rVV10 predicts that monoclinic EuO₄P has a net magnetization of 1.00 μB per atom.
G₀W₀@PBE predicts that NaSb (space group P2₁/c, monoclinic) (after r2SCAN+rVV10 structural relaxation) has a calculated bandgap of 0.90 eV. Experiment gives NaSb (P21/c) a band gap of 0.8 eV (monoclinic, approximate).
r²SCAN+rVV10 gives CaO an effective isotropic shear modulus μ of 84.0 GPa, an E_iso of 204 GPa, a ν_iso of 0.217, a C11 of 242 GPa, a C12 of 59.1 GPa and a C13 of 59.1 GPa. Experimentally, it has a shear modulus of 81.2 GPa (cubic), a Young's modulus of 181 GPa (polycrystal, 273 K), a Poisson's ratio of 0.218 (rock salt, single crystal, 298 K, Hill average from single-crystal constants, ultrasonic pulse), a C11 of 224 GPa (cubic) and a C12 of 60 GPa.
HSE06 gives fluorite CdF₂ (space group Fm3̄m, cubic) an ε∞ of 2.51. Experimentally, it has an electronic permittivity of 2.4.
r²SCAN+D4 predicts that C₂CoLu (space group Amm2, orthorhombic) has a volume per atom of 11.2 Å³/atom.
rev-vdW-DF2 gives B₆K (space group Pm3̄m, cubic) an E_form of -0.05 eV per atom.
HISS predicts that Hg₃S₄Tl₂ (space group C2/c, monoclinic) (after r2SCAN+rVV10 structural relaxation) has a calculated smallest direct gap of 2.62 eV.
r²SCANh predicts that C₂CeNi (space group Amm2, orthorhombic) has a net magnetization of 0.32 μB per atom.
rVV10 predicts that Bi12GeO20 (space group I23) has a unit cell dimension a of 10.294 Å. Experiment gives Bi12GeO20 (I23) a = 10.146 Å (cubic, 298 K).
an optimally tuned hybrid with spin-orbit coupling predicts that P₂Se₆Sn₂ (space group P2₁/c, monoclinic) (after r2SCAN+rVV10 structural relaxation) has a calculated bandgap of 1.81 eV. As measured, it has a band gap of 1.73 eV (single crystal).
HSEsol gives BFe₂O₁₂P₃ (space group P6₃/m, hexagonal) a volume per atom of 11.4 Å³/atom. In experiments on it, the volume is 11.49 Å³/atom (293 K, diffraction).
SCAN predicts that Ca₃LiO₆Os (space group R3̄c, rhombohedral) has an Os spin moment of 1.30 μ_B. Experiment gives it an ordered moment of 2.2 μB (for Os, neutron powder diffraction).